compound, symmetry, method, remark, result, experiment
cubic BAs, -, HSE, -, electronic contribution to the dielectric constant 8.91, -
Ag2 Gd1, No. 139, vdW-DF-cx, -, a-axis lattice constant 3.706 Å; cell parameter along the c axis 9.250 Å, "a = 3.728, c = 9.296 Å (MoSi2 type, X-ray diffraction)"
CeOs4P12, Im-3, revTPSS, -, theoretical minimum direct band gap 0.28 eV, "optical gap = 0.3 eV (filled skutterudite, optical)"
berndtite (SnS2), No. 164, "PET-OMAD, harmonic, on a structure that the potential relaxed and DFT didn't", without LO-TO splitting, highest phonon wavenumber at q = 0 (without LO–TO splitting) 334 cm^-1, "highest zone-centre phonon = 339 cm⁻¹ (single crystal, room-temperature far-infrared reflectivity)"
NaTl-type LiAl, -, HSE, -, formation enthalpy -0.22 eV/atom, "formation enthalpy = -13 kcal/mol, or -0.282 eV/atom (298 K)"
Ba3 P4 S16 Tb2, No. 60, GGA-PBEsol, -, atomic volume 24.2 Å³/atom, "volume = 24.74 Å³/atom (293 K, diffraction)"
cubic Laves phase NbCr2, -, vdW-DF-cx, -, shear modulus (isotropic average) 61.9 GPa; orientation-averaged Young's modulus 172 GPa; Poisson's ratio (polycrystalline average) 0.388; elastic modulus C11 328 GPa; elastic modulus C12 219 GPa; elastic modulus C13 219 GPa, "shear modulus = 79.6 GPa (experiment quoted from Chu et al. 1995), Young's modulus = 214.8 GPa (experiment quoted from Thoma et al. 1997), Poisson's ratio = 0.34 (experiment quoted from Chu et al. 1995)"
rhombohedral InSe, -, BLYP, it relaxed far from the starting structure, formation enthalpy -0.59 eV/atom, "formation enthalpy = -118 kJ/mol, or -0.611 eV per atom (at 298 K)"
B1 RbF, -, r2SCANh, -, atomic volume 22.2 Å³/atom, volume = 22.43 Å³/atom (diffraction)
SiS2-type BeBr2, -, vdW-DF2, -, a-axis lattice constant 5.648 Å; lattice parameter b 10.600 Å; cell parameter along the c axis 5.699 Å, "a = 5.569, b = 10.405, c = 5.543 Å (diffraction, on the paper's own axes)"
Ca1 O4 W1, No. 88, PBE+D3, -, ε_s 11.1, "static permittivity = 10 (ceramic, microwave frequency)"
Co1 Li3 Mn1 Ni1 O6, No. 5, PBE+D3, the highest of several in any direction, LO phonon frequency at Γ 630 cm^-1, -
dwornikite (NiSO4·H2O), -, rVV10, -, a-axis lattice constant 6.830 Å; lattice parameter b 7.680 Å; cell parameter along the c axis 7.455 Å; beta 117.17 °, "a = 6.829, b = 7.605, c = 7.463 Å (monoclinic kieserite type (alpha), single crystal, 293 K, C2/c setting, single-crystal XRD, on the paper's own axes)"
Cr2 O12 S3, No. 148, "PET-OMATPES (a learned potential that was trained on r2SCAN), at its own relaxed structure and not DFT's", -, atomic volume 12.3 Å³/atom, volume = 12.30 Å³/atom (diffraction)
As2 Cu1 O4, No. 135, GGA-PBE, the highest polar mode's, zone-centre transverse optical phonon frequency 707 cm^-1, -
K3GdF6, P21/c, RPBE, -, formation enthalpy -3.23 eV/atom, -
ε-Cu3Sn, Cmcm, GGA-PBE, -, formation enthalpy 0.01 eV/atom, Cu3Sn (ε): formation enthalpy = -0.085 eV/atom (298 K)
Eu1 Ge3 Ir1, No. 107, GGA-PBE, -, formation enthalpy -0.60 eV/atom, -
B8 Ce15 N25, No. 167, DFT-LDA, -, net magnetic moment μ 0.00 Bohr magnetons per atom, -
CsTbCdSe3, Cmcm, r2SCAN+rVV10, -, atomic volume 31.1 Å³/atom, "volume = 31.23 Å³/atom (153 K, diffraction)"
Heusler Co2FeGe, -, B3LYP, -, a-axis lattice constant 5.789 Å, a = 5.743 Å
wurtzite-stannite Cu2MgSiS4, -, rVV10, -, formation enthalpy -0.76 eV/atom, -
Ga1 Ti2, No. 194, r²SCAN, -, atomic volume 16.2 Å³/atom, volume = 16.15 Å³/atom (diffraction)
Zn2Mo3O8, P63mc, HSE, -, theoretical minimum direct band gap 3.00 eV, "smallest direct gap = 1.9 eV (single crystal, photoelectrochemical photocurrent spectrum)"